formula	space group	case	method	result	observed
MgBr<sub>2</sub> (magnesium bromide)	P-3m1	-	rev-vdW-DF2	formation energy -1.54 eV/atom	formation enthalpy -524.26 kJ/mol (single crystal, 298 K, solution calorimetry)
CdI2-type magnesium iodide	P-3m1	-	PBE	lattice constant a 4.207 Å; lattice constant c 7.856 Å	a = 4.14 Å (CdI2 type)
CeIn<sub>3</sub>	Pm-3m	-	PBE	formation energy -0.42 eV/atom	formation enthalpy -47.88 kcal/mol (AuCu3 type, 298 K, DTA)
W	Im-3m	-	vdW-DF3-opt2	volume 15.9 Å³/atom	volume 15.85 Å³/atom (diffraction)
CsSbS<sub>2</sub>	P2<sub>1</sub>/c	at the r2SCAN+rVV10 geometry	an optimally tuned hybrid with spin-orbit coupling	calculated band gap 3.06 eV	-
B20 CoSi	P213	-	rVV10	lattice constant a 4.451 Å	a = 4.447 Å (FeSi type (B20), X-ray diffraction)
YGa<sub>2</sub>	P6/mmm	-	HSE06+D3	lattice constant a 4.140 Å; lattice constant c 4.030 Å	a = 4.197, c = 4.094 Å (polycrystal, powder X-ray diffraction)
pyrite-type PtSb2	Pa-3	-	OFR2	elastic constant C33 245 GPa; elastic constant C44 56.0 GPa; elastic constant C66 56.0 GPa	C44 59 GPa (pyrite, single crystal, 298 K, ultrasonic pulse-echo)
rock-salt silver bromide	Fm-3m	-	BEEF-vdW	formation energy -0.39 eV/atom	formation enthalpy -100.37 kJ/mol (298 K)
tetragonal sodium thiophosphate	P-42<sub>1</sub>c	-	vdW-DF-cx	lattice constant a 6.926 Å; lattice constant c 7.062 Å	a = 6.952, c = 7.076 Å (tetragonal)
Rb<sub>3</sub>Sb<sub>2</sub>Br<sub>9</sub>	P-3m1	at the r2SCAN+rVV10 geometry	PBE0	calculated band gap 2.96 eV	optical gap 2.48 eV (at an unstated temperature)
spinel manganese ferrite	-	-	PBE+U	volume 11.5 Å³/atom	volume 10.96 Å³/atom (diffraction)